Measurements on unstrained Ta2Ba4O9 (P63/m) find a volume of 17.83 Å³/atom (diffraction).
Task: estimate the r2SCAN result for 6H-Ta$_{2}$Ba$_{4}$O$_{9}$ in P6$_{3}$/m, hexagonal (-1.2% biaxial strain in the (0001) plane).
Answer: volume 18 Å^3/atom

Task: estimate the r2SCAN result for ScAlO$_{3}$ in C2/m, monoclinic.
Answer: calculated min. direct gap 5.059 eV

Q: What does PBE give for Sr2NbZrO6 in P4/mmm?
A: The bulk modulus is 162 GPa.

Q: What does WC give for BiPd in Cmc21?
A: The density of electronic states g(E) within roughly 0.4 eV on either side of the Fermi level is 0.473 states/eV per atom.

Task: estimate the revPBE result for Fe$_{7}$MnB$_{4}$ in Cmm2, orthorhombic.
Answer: magnetic moment per atom 1.1 μB per atom

Task: estimate the PBE result for MnFe2Ge in R-3m (+3% biaxial strain in the (0001) plane, other dimensions held) (remark: doubtful).
Answer: average nearest-neighbour interatomic distance 2.456 angstrom, shortest center-to-vertex distance in the Fe coordination polyhedron 2.440 angstrom and longest Fe bond length in the first coordination shell 2.943 angstrom

Task: estimate the vdW-DF2 result for K3CrF7 in P4/mbm (no spin).
Answer: volume 16 Å^3/atom

Q: What does WC give for SnAuCuAg in F-43m, cubic (remark: doubtful)?
A: The density of electronic states g(E) within roughly 0.2 eV on either side of the Fermi level is 0.220 states/eV per atom.

Task: estimate the LDA result for CuZnW2O8 in P2 (remark: doubtful: it includes the strain energy of another functional's geometry).
Answer: formation energy -2.1 eV/atom

Experimentally, SiO2 (P42/mnm) has a C44 of 258 GPa (stishovite, Brillouin scattering), a Poisson's ratio of 0.204 (ultrasonic sound velocities), a longitudinal speed of sound of 11.9 km/s (stishovite), a transverse speed of sound of 7.405 km/s (stishovite, single crystal, 298 K, Hill average from single-crystal constants, Brillouin scattering) and a Debye temperature of 1152 K (stishovite, 298 K).
Task: estimate the rigid-ion Morse (force field) result for rutile-type SiO$_{2}$.
Answer: elastic constant C$_{44}$ 129.7 GPa, Poisson's ratio (Hill) 0.290, isotropic aggregate V$_{P}$ 11.10 km/s, v$_{t}$ (polycrystal) 6.029 km/s and θ$_{D}$ from elastic constants 986.9 K

As measured, unstrained ZrTiO4 (zirconium titanate, Zr/Ti disordered, Pbcn) has a highest zone-centre phonon of 790 cm⁻¹ (powder, Raman spectroscopy).
Task: estimate the PBE result for ZrTiO4 in I-4m2 (+1.6% biaxial strain in the (001) plane) (remark: without LO-TO splitting).
Answer: highest phonon wavenumber at q = 0 (without LO–TO splitting) 601 1/cm

Q: What does r2SCAN give for NiO in P4$_{2}$/mmc, tetragonal (-2% uniaxial strain along [100])?
A: The frequency of the lowest Γ-point optical mode (negative values denote imaginary frequencies) is 224.9 1/cm.

Task: estimate the PBEsol result for ordered Ba$_{0.5}$Sr$_{0.5}$ZrTe$_{3}$ in P-6m2, hexagonal.
Answer: formation energy -1.1 eV/atom

Task: estimate the PBEsol result for ordered Sn$_{1.5}$GeSi$_{0.5}$N$_{4}$ in C2/m, monoclinic (+2% uniaxial strain along [001]) (remark: doubtful).
Answer: directionally averaged hole effective mass (harmonic mean) 0.933 m₀

Task: estimate the PBE result for TaNbO5 in Pmn21 (+0.8% biaxial strain in the (001) plane).
Answer: a 3.891 angstrom, unit-cell parameter b 3.982 angstrom, lattice parameter c 12.97 angstrom, density 5.846 g/cc, average nearest-neighbour interatomic distance 1.884 angstrom and shortest center-to-vertex distance in the Ta coordination polyhedron 1.846 angstrom

Task: estimate the PBE result for Mg2Fe2AuGa7 in C2/c.
Answer: magnetic moment per atom 0.0 μB per atom

Q: What does vdW-DF2 give for Lu in P6$_{3}$/mmc, hexagonal (at 6 GPa)?
A: The density of electronic states g(E) within roughly 0.2 eV on either side of the Fermi level is 1.650 states/eV per atom.

Experiment gives WSi2 (I4/mmm) a highest zone-centre phonon of 450 cm⁻¹ (film, Raman scattering).
Task: estimate the r2SCAN result for hexagonal WSi$_{2}$ in P6$_{2}$22, hexagonal (-1% biaxial strain in the (11-20) plane) (remark: without LO-TO splitting).
Answer: highest phonon wavenumber at q = 0 (without LO–TO splitting) 436 1/cm

Q: What does r2SCAN give for PbAu$_{2}$Ca$_{2}$ in P4/mbm, tetragonal (+2% uniaxial strain along [110], other dimensions held)?
A: The average nearest-neighbour interatomic distance is 2.979 angstrom, the shortest center-to-vertex distance in the Au coordination polyhedron is 2.796 angstrom and the longest Au bond length in the first coordination shell is 3.230 angstrom.

Task: estimate the revPBE+D3 result for NaInO2 in R-3m (+1.6% biaxial strain in the (0001) plane).
Answer: m$_{e}$* 0.27 m₀

Q: What does PBEsol give for TaAlSr$_{2}$O$_{6}$ in C2/m, monoclinic (+1.5% uniaxial strain along [010])?
A: The volume is 12 Å^3/atom.

Q: What does SevenNet-l3i5 (machine-learned potential) give for HfFe$_{2}$PbO$_{6}$ in R3, rhombohedral?
A: The frequency of the lowest Γ-point optical mode (negative values denote imaginary frequencies) is 76.77 1/cm.

Q: What does PBE give for spinel Co$_{2}$MgO$_{4}$ (started as I41/amd)?
A: The volume is 10 Å^3/atom.

Task: estimate the rVV10 result for MoSeTe in P-6m2, hexagonal (+4.5% shear strain between [11-20] and [0001]) (remark: without LO-TO splitting).
Answer: highest phonon wavenumber at q = 0 (without LO–TO splitting) 316 1/cm

Task: estimate the r2SCAN result for Al$_{3}$Cu$_{2}$Ag in Fmm2, orthorhombic (+0.8% biaxial strain in the (001) plane).
Answer: density of electronic states g(E) within roughly 0.2 eV on either side of the Fermi level 0.284 states/eV per atom, energy relative to the unstrained structure 0.717 meV per atom and average in-plane stress (tensile positive) 1.128 GPa

When unstrained GaSe (phase not stated) is measured, the band gap is 2.13 eV (0 K).
Q: What does PBE give for GaSe in P6$_{3}$/mmc, hexagonal (+1% biaxial strain in the (11-20) plane)?
A: The calculated energy gap is 0.0 eV.

Experimentally, unstrained Bi2MnTe4 (R-3m) has an ordered moment of 4.04 μB (for Mn, 10 K, neutron powder diffraction).
Q: What does rev-vdW-DF2 give for Bi$_{2}$MnTe$_{4}$ in R-3m, rhombohedral (+3% biaxial strain in the (0001) plane, other dimensions held)?
A: The largest atomic spin magnetic moment is 4.210 Bohr magnetons, the energy relative to the unstrained structure is 14.51 meV per atom and the average in-plane stress (tensile positive) is 2.350 GPa.

Task: estimate the LAK result for TaO2 in Fm-3m (at 6 GPa).
Answer: density of electronic states g(E) within roughly 0.2 eV on either side of the Fermi level 1.457 states/eV per atom and average electron speed at the Fermi level 1.710 10⁵ m/s

Task: estimate the LDA result for MnCdS$_{2}$ in Cm, monoclinic (+2.4% uniaxial strain along [100]).
Answer: volume 22 Å^3/atom

Measurements on unstrained Ir (Fm-3m) find a volume of 14.15 Å³/atom (diffraction).
Q: What does MACE-MPA-0 (machine-learned potential) give for hcp Ir in P63/mmc (-3% biaxial strain in the (11-20) plane)?
A: The volume is 14 Å^3/atom.

Experiment gives TiSe2 (P-3m1) a = 3.536, c = 6.021 Å (1T, powder X-ray diffraction) and a density of 5.26 g/cm³ (hexagonal).
Q: What does PBE+D3(BJ) give for 1T-TiSe2 in P-3m1?
A: The a is 3.482 angstrom, the lattice parameter c is 5.856 angstrom, the density is 5.558 g/cc, the average nearest-neighbour interatomic distance is 2.541 angstrom, the shortest center-to-vertex distance in the Se coordination polyhedron is 2.541 angstrom and the longest Se bond length in the first coordination shell is 2.541 angstrom.

Task: estimate the PBEsol result for SnAs in R3m, rhombohedral (on the lattice of BiAs).
Answer: average nearest-neighbour interatomic distance 2.829 angstrom and mean bond length between the Sn site and its 3 nearest neighbours 2.829 angstrom